Calculated properties

We ran MACE-MPA-0 (machine-learned potential) on rhombohedral MgZnO₂ [R3̄m, #166] (biaxially strained by +1.6% in the (0001) plane) and found that its lowest optical phonon at the zone centre (negative if imaginary) is 147.3 cm⁻¹.
When rhombohedral InGa₂AlO₆ [R3, #146] (-3% uniaxial deformation along [112̄0]) is calculated with HSE06@PBE, the calculated smallest direct gap is 4.404 eV.
We ran DFT (PBEsol) on orthorhombic PtNiSi₂ [Pmn2₁, #31] (-1% uniaxial deformation along [100]) and found that its longest distance from Ni to its first shell of neighbours is 2.797 Å and its mean transverse strain is 0.394 %.
When pyrochlore indium pyrosilicate (under an applied pressure of 6 GPa) is calculated with DFT (PBEsol), the hole mass (harmonic mean over directions) is 1.571 m_e.
We ran DFT (PBEsol) on Sn2GeSiO8 [Cmmm] (remark: without LO-TO splitting) and found that its highest zone-center phonon is 801 cm⁻¹.
When LiCuGa2S4 [Ama2] is calculated with PET-OMat-S (machine-learned potential), the formation energy is -0.75 eV per atom.
We ran DFT (PBEsol) on monoclinic Pb₂ZrSnSe₆ [Cm, #8] and found that its hole mass (harmonic mean over directions) is 0.800 m_e.
When monoclinic Co₅Pd₃ [C2/m, #12] (-3% uniaxial deformation along [010]) is calculated with PET-OMat-S (machine-learned potential), the volume is 12.6 Å³ per atom.
When stolzite (lead tungsten oxide) is calculated with PET-OMAD-S (machine-learned potential), the volume is 14.8 Å³ per atom. Experimentally, PbWO4 (I41/a) has a volume of 15.28 Å³/atom (diffraction).
We ran SevenNet-l3i5 (machine-learned potential) on antifluorite dipotassium hexabromorhenate (remark: not the ground state) and found that its volume is 33.7 Å³ per atom. Experimentally, K2ReBr6 (Fm-3m) has a volume of 31.65 Å³/atom (diffraction).
We ran DFT (PBEsol) on cubic Al₄SbAs₃ [P4̄3m, #215] (+3% uniaxial deformation along [001]) and found that its calculated smallest direct gap is 0.641 eV.
We ran HSEsol on tetragonal ScPbSe₂I [I4̄m2, #119] and found that its calculated smallest direct gap is 1.610 eV.
When SrCaZr2O6 [Imm2] is calculated with revPBE (remark: doubtful: it includes the strain energy of another functional's geometry), the formation energy is -3.10 eV per atom.
When monoclinic Cd₂ZnSSe₂ [Cm, #8] (biaxially strained by +1% in the (100) plane) is calculated with SevenNet-0 (machine-learned potential), the volume is 26.7 Å³ per atom.
We ran DFT (PBEsol) on tetragonal TiNbN₂ [P4/mmm, #123] (+1% strain along the [110] axis, no transverse cell relaxation) and found that its density of states within about 0.2 eV of the Fermi level is 0.455 states/eV per atom and its mean Fermi velocity is 8.046 10⁵ m/s.
We ran MACE-MPA-0 (machine-learned potential) on tetragonal Te₂MoO₉ [P4/mmm, #123] (under an applied pressure of 5 GPa) and found that its volume is 13.6 Å³ per atom.
When rhombohedral HgRuP₂ [R3m, #160] (under an applied pressure of 6 GPa) is calculated with r2SCAN meta-GGA, the lattice constant a is 3.773 Å, the lattice constant c is 19.08 Å, the density is 7.701 g/cm³, the mean distance to the nearest neighbour is 2.260 Å, the shortest distance from Hg to its first shell of neighbours is 2.457 Å and the longest distance from Hg to its first shell of neighbours is 2.519 Å.
When WMoN2 [Pnnm] is calculated with AM05 (remark: doubtful: the cells may differ in a second way, such as a distortion that only some of them made, so their differences needn't come from the stated change), the density of states within about 0.4 eV of the Fermi level is 0.453 states/eV per atom.
When orthorhombic WMoIrAg [Pmm2, #25] is calculated with DFT-LDA, the density of states within about 0.2 eV of the Fermi level is 0.671 states/eV per atom and the mean Fermi velocity is 4.027 10⁵ m/s.
We ran PET-OMAD-S (machine-learned potential) on B2 ScRu [Pm-3m] (+3% biaxial strain in the (111) plane, other dimensions held) and found that its lowest optical phonon at the zone centre (negative if imaginary) is 189.3 cm⁻¹.
We ran LDA (VWN) on orthorhombic Ti₂Mo₂Ge₃Si₅ [Amm2, #38] and found that its density of states within about 0.4 eV of the Fermi level is 0.463 states/eV per atom.
We ran WC on tetragonal GaAlAs₂ [P4/mmm, #123] and found that its volume is 18.6 Å³ per atom.
When LaIrSi3 [I4mm] (-1% biaxial strain in the (001) plane) is calculated with optB88-vdW, the density of states within about 0.2 eV of the Fermi level is 0.307 states/eV per atom, the energy relative to the unstrained cell is 2.611 meV/atom and the mean in-plane stress, positive in tension is -2.256 GPa.
When In5GaAsP2Sb3 [Pm] is calculated with DFT (PBEsol), the shortest distance from As to its first shell of neighbours is 2.634 Å and the longest distance from As to its first shell of neighbours is 2.665 Å.